Formula	Symmetry	Case	Theory	Remark	Result	experimental value
trigonal Nb6C5N	P-31m, no. 162	-0.5% biaxial strain in the (0001) plane	r²SCAN	-	DOS within ~0.4 eV of EF 0.408 states/eV per atom; strain energy per atom 1.334 meV per atom; direction-averaged in-plane stress σip (positive for tension) -3.284 GPa	-
trigonal Ti3Re8Al	P3m1, no. 156	+3% biaxial strain in the (0001) plane	r²SCAN	-	strain energy per atom 34.49 meV per atom; direction-averaged in-plane stress σip (positive for tension) 11.33 GPa	-
orthorhombic TiWPt2Al4	Pmm2, no. 25	-3% biaxial strain in the (001) plane	PBEsol	-	DOS within ~0.2 eV of EF 0.522 states/eV per atom; strain energy per atom 26.91 meV per atom; direction-averaged in-plane stress σip (positive for tension) -10.03 GPa	-
tetragonal Ta4ZrFe5	P4/mmm, no. 123	at 6 GPa	PBEsol+DMFT	-	maximum dynamically screened moment of a d shell in the paramagnetic state 0.863 μB; largest instantaneous d-electron local moment 1.850 μB; mass enhancement factor 2.013	-
cubic KBaAs	F-43m, no. 216	-	PBEsol	-	average volume per atom 38.2 Å^3/atom	-
monoclinic HfPtSe4	C2/m, no. 12	-	r2SCAN+D3(BJ)	-	Se-site bond length averaged over the 3 nearest neighbours 2.601 angstrom	-
rhombohedral KLiInAs	R3m, no. 160	-	HSE06	doubtful: it includes the strain energy of another functional's geometry	enthalpy of formation -0.47 eV per atom	-
Heusler NbCo2Al	-	at 8 GPa	r²SCAN	-	DOS within ~0.2 eV of EF 0.209 states/eV per atom; average band velocity magnitude at EF 4.612 10⁵ m/s; near-EF spin polarization 99.96 %; largest local magnetic moment (spin contribution) 1.160 μB	NbCo2Al (Fm-3m) at ambient pressure: ordered moment 0.67 μB (for Co)
orthorhombic Sc5BiTe4	Immm, no. 71	-	PET-MAD-S 1.6 (machine-learned potential)	-	bulk elastic modulus 64 GPa	-
tetragonal HgAl2Te4	P-42m, no. 111	-	LDA	-	bulk elastic modulus 38 GPa	-
trigonal Ca2PbBr6	P-31m, no. 162	-	DD-r2SCANH	-	calculated lowest direct bandgap 5.714 eV	-
orthorhombic SnZrO3	Amm2, no. 38	+0.5% biaxial strain in the (010) plane	PBEsol	-	calculated VBM–CBM gap 1.95 eV	-